Computed values

Within MACE-MPA-0 (machine-learned potential), orthorhombic Fe-Co-Pd compound Fe2Co3Pd3 (Fmmm, orthorhombic) is found to have a bulk elastic modulus of 173 GPa. Ta2Se5 (Cmmm) was studied in MACE-MPA-0 (machine-learned potential), where its heat of formation equals -0.43 eV per atom. monoclinic sodium bismuth titanate (C2/m, monoclinic) was studied in r²SCAN, where its shortest bond length from Bi to its first coordination sphere equals 2.307 angstrom and its distance from bismuth to the furthest atom in its first coordination sphere equals 2.369 angstrom. SrCaCu2O4 (P4/mmm) was studied in LDA, where its theoretical band gap equals 0.00 eV. Within PET-OMat-S (machine-learned potential), monoclinic Mg2InVO6 (magnesium indium vanadium oxide) (Cc, monoclinic) is found to have a volume of 12.4 Å³ per atom. Pb4Sn3Te7 (C2/m) (+3% uniaxial strain along [100]) was studied in HSE06@PBE (remark: doubtful: the step to a band edge, which was taken from another method's bands, may not hold here), where its theoretical minimum vertical band gap equals 0.614 eV. Within WC, cubic Er-Ag-Sn compound ErAgSn (F-43m, cubic) is found to have a magnetization M of 0.86 μB per atom. rock-salt tin antimonide (Fm-3m, cubic) (ε = +2% along [111], all other strain components zero) was studied in PBE (remark: doubtful), where its axial stress under uniaxial loading (tensile positive) equals 1.147 GPa. Within PET-OMAD-S (machine-learned potential), orthorhombic N3 Na1 Si2 (Cmc21, orthorhombic) (ε = -2.4% along [010], all other strain components zero) is found to have a total energy per atom referenced to zero strain of 6.290 meV atom⁻¹ and an axial stress under uniaxial loading (tensile positive) of -8.026 GPa. trigonal ordered ZnSe0.75Te0.25 (P3m1, trigonal) was studied in LDA, where its electron effective mass m* equals 0.08 mₑ. CaCu5-type LaCu5 was studied in PBEsol (remark: doubtful), where its calculated density equals 8.290 g/cc. Within GLLB-SC, an ultrathin sheet of tin monoxide (in the unit cell of PbO) is found to have a theoretical band gap of 4.38 eV. tetragonal ordered BaHf0.25Zr0.25Ti0.5O3 (I4/mmm, tetragonal) ((001) in-plane biaxial strain of -0.5%) was studied in PBEsol, where its (001) out-of-plane strain equals 0.304 %. Within r2SCAN+D3(BJ), trigonal Li1 O2 Sb1 (P3m1, trigonal) (remark: doubtful: it relaxed to a cell whose proportions differ from the given one's by over 8%) is found to have a volume of 15.7 Å³ per atom. orthorhombic Al4 As4 Ga2 N1 P1 (C222, orthorhombic) was studied in LDA, where its orientationally averaged effective hole mass (harmonic average) equals 0.179 mₑ. tetragonal Ba2SrHf3O9 (barium strontium hafnium oxide) (P4/mmm, tetragonal) was studied in r²SCAN (remark: doubtful), where its orientationally averaged effective hole mass (harmonic average) equals 1.272 mₑ. rock-salt TaC (Fm-3m) was studied in PBE, where its volume equals 11.1 Å³ per atom. In the lab, it shows a volume of 11.04 Å³/atom (diffraction). orthorhombic Rh3AgB4 (rhodium silver boride) (Pmm2, orthorhombic) was studied in PBE, where its lattice parameter a equals 3.585 angstrom, its lattice parameter b equals 3.785 angstrom, its lattice parameter c equals 6.306 angstrom, its calculated density equals 8.922 g/cc, its mean nearest-neighbor separation equals 2.073 angstrom and its shortest bond length from Ag to its first coordination sphere equals 2.362 angstrom. Within PBEsol, tetragonal Ba2ZnN2 (barium zinc nitride) (I4/mmm, tetragonal) (remark: doubtful) is found to have an electron effective mass m* of 0.93 mₑ. Within PBE, CSiO4 (Cmmm) (remark: doubtful) is found to have a lattice parameter a of 6.238 angstrom. Within PBEsol, Mg3PSb (Pmm2) is found to have a theoretical minimum vertical band gap of 0.267 eV. Within PBE, a sheet of SnSe2 (+2.4% uniaxial strain in its plane, at right angles to a shortest lattice vector) is found to have a mean nearest-neighbor separation of 2.743 angstrom, a separation of the outermost nuclei along the surface normal of 3.169 angstrom, a shortest bond length from Se to its first coordination sphere of 2.743 angstrom, a distance from selenium to the furthest atom in its first coordination sphere of 2.782 angstrom and a resulting in-plane strain in the transverse direction of -0.519 %. Within r2SCAN+rVV10, TiMo2NiSi4 (Pm) is found to have a theoretical band gap of 0.00 eV. Within PBE, cubic ordered Mg0.75Zn0.25Te (Pm-3m, cubic) is found to have a heat of formation of -0.64 eV per atom. Within PET-OMAD-S (machine-learned potential), monoclinic ordered W0.5Mo0.5GeSi (Cm, monoclinic) ((010) in-plane biaxial strain of -1.2%) is found to have a total energy per atom referenced to zero strain of 5.411 meV atom⁻¹ and an average in-plane normal stress (+ tensile, − compressive) of -5.282 GPa. rhombohedral ordered Sc0.5Ga0.5N (R-3m, rhombohedral) was studied in r²SCAN (remark: without LO-TO splitting), where its ω_max(Γ) equals 682 cm⁻¹. Within PBEsol, LiPSe2 (Cc) (+2.4% biaxial strain in the (100) plane, other dimensions held) is found to have an orientationally averaged effective hole mass (harmonic average) of 0.447 mₑ, a total energy per atom referenced to zero strain of 5.245 meV atom⁻¹ and an average in-plane normal stress (+ tensile, − compressive) of 1.575 GPa. Within PBEsol, monoclinic C1 Ge3 Si3 Sn1 (Cm, monoclinic) is found to have a volume of 19.4 Å³ per atom. tetragonal Ba4 O1 Rb1 Sb3 (I4/mcm, tetragonal) was studied in MACE-MPA-0+D3(BJ) (machine-learned potential), where its heat of formation equals -1.36 eV per atom. Within PBE, cubic ordered Ba0.5Sr0.5HfO3 (Fm-3m, cubic) is found to have a Hill-averaged shear modulus GH of 101.8 GPa, a VRH Young's modulus of 251.6 GPa, a stiffness matrix element C11 of 323.3 GPa, a stiffness matrix element C12 of 75.95 GPa and a stiffness matrix element C44 of 89.40 GPa. zircon gadolinium vanadate ((110) in-plane biaxial strain of +2%) was studied in PBE (remark: doubtful), where its orientationally averaged effective hole mass (harmonic average) equals 4.586 mₑ. Within PET-MAD-S 1.6 (machine-learned potential), HfN (P63/mmc) (+3% biaxial strain in the (0001) plane) is found to have a total energy per atom referenced to zero strain of 29.26 meV atom⁻¹ and an average in-plane normal stress (+ tensile, − compressive) of 13.06 GPa.